Computed values

* PdHfO3 (R-3): DFT (PBEsol) (remark: doubtful: the cell's symmetry or starting geometry may have kept it from a lower structure) electronic DOS in a window of about ±0.2 eV centered on the Fermi energy 1.039 states/eV per atom
* ZnS, (110) film, ~10 Å thick, outermost S replaced by O: DFT-LDA calculated lowest direct bandgap 1.123 eV
* TiSi(010) (Cmmm), slab thickness = 8.3 Å: DFT-LDA calculated electronic band gap 0.0 eV; vs observed: bulk TiSi (Pnma): band gap 0 eV (metallic, no gap)
* rhombohedral GeTe(11-20), slab thickness = 4.2 Å: DFT (PBEsol) mean distance to the closest neighbouring atom 2.759 Å, z_max − z_min of the slab's atomic positions 2.222 Å, minimum distance between any two atoms 2.759 Å
* NiGe, (001) film, around 12 Å in thickness: DFT-LDA electron work function 4.6 eV
* Cs2SnBr2ClI3 (Fmm2): DFT (PBE) (remark: doubtful) orientationally averaged electronic relative permittivity εr,∞ 3.675, static refractive index n(0) averaged over directions 1.917
* antiperovskite MgCNi3: DFT (PBE) lattice constant a 3.819 Å; vs observed: a = 3.806 Å (cubic antiperovskite, powder)
* beta-GaAlO3(001), slab thickness = 11.1 Å: DFT (PBEsol) CBM depth below vacuum 4.8 eV